HSE06 with spin-orbit coupling run on Ni3Bi2S2 [C2/m, monoclinic] finished: calculated band gap E_g = 0.00 eV [expt.: band gap = 0 eV (a metal, no gap)]